First-principles data

As measured, BP (F-43m) has a highest zone-centre phonon of 794 cm⁻¹ (zinc blende, 300 K, Raman scattering). PBEsol predicts that cubic BP (remark: without LO-TO splitting) has a highest phonon wavenumber at q = 0 (without LO–TO splitting) of 811 1/cm.

r2SCAN gives CdMnTe2 in I-42d (remark: not the ground state) a highest spin moment of any atom of 4.321 μ_B.

LDA predicts that CuAu-ordered In0.5Ga0.5Sb (-2% biaxial strain in the (001) plane) (remark: without LO-TO splitting) has a highest phonon wavenumber at q = 0 (without LO–TO splitting) of 214 1/cm.

PBEsol gives Al2GaAs2Sb in Imm2 a lowest zone-center optical phonon frequency (negative if imaginary) of 66.42 1/cm.

LDA gives Mo4GaSe8 in F-43m (-1.6% biaxial strain in the (001) plane) (remark: doubtful) a mean density of states in a window of roughly ±0.4 eV centred on E_F of 0.385 states/eV per atom.

PBEsol gives Zr3SiO8 in Amm2 a ρ of 5.561 g cm⁻³, a mean distance to the closest neighbouring atom of 1.913 Å, a unit cell dimension a of 3.625 Å, a cell parameter along the b axis of 6.643 Å, a unit cell dimension c of 10.66 Å and a ⟨d_NN⟩ (Si site, 4-fold coordination) of 1.828 Å.

When unstrained MgO (Fm-3m) is measured, the volume is 9.31 Å³/atom (296 K, diffraction). PBE gives MgO in Fm-3m (-0.75% uniaxial strain along [110]) an average volume per atom of 10 Å³ per atom.

Measurements on unstrained FeLiPO4 (Pnma) find a volume of 10.41 Å³/atom (293 K, diffraction). PET-OMat-S (machine-learned potential) gives α-FeLiPO4 (-1% biaxial strain in the (001) plane) an average volume per atom of 11 Å³ per atom.

PBE predicts that KNaHI in P4mm has a conduction-band effective mass of 0.41 m_0.

PBE predicts that Al5Rh4Co in P4/m (at 20 GPa) has a calculated band gap E_g of 0.0 eV.

Experiment gives In2O3 (Ia-3) a band gap of 2.61 eV (indirect). r2SCAN gives Rh2O3(II)-type In2O3 a calculated band gap E_g of 1.5 eV.

Measurements on Si0.5Ge0.5 (diamond-type random alloy, Fd-3m) find a highest zone-centre phonon of 490 cm⁻¹ (film, 300 K, Raman scattering). GFN1-xTB (tight binding) gives zinc-blende Si0.5Ge0.5 (+3.6% biaxial strain in the (110) plane) (remark: without LO-TO splitting) a highest phonon wavenumber at q = 0 (without LO–TO splitting) of 315 1/cm.

In experiments on unstrained TiO2 (anatase, I41/amd), the electron mass is 1 m_e (smallest effective mass, slightly oxygen-deficient). vdW-DF-cx predicts that TiO2-II in Pbcn (+1% uniaxial strain along [010]) has a conduction-band effective mass of 1.95 m_0.

r2SCAN gives YLuSi2O7 in C2 a calculated band gap E_g of 5.4 eV.

PBEsol predicts that BaCaHf2O6 in P4/mmm (remark: without LO-TO splitting) has a highest phonon wavenumber at q = 0 (without LO–TO splitting) of 830 1/cm.

GLLB-SC predicts that ordered HfPtS3.5Se0.5 in Cm (on the lattice of Hf2Sn2S7Se) has a calculated band gap E_g of 1.3 eV.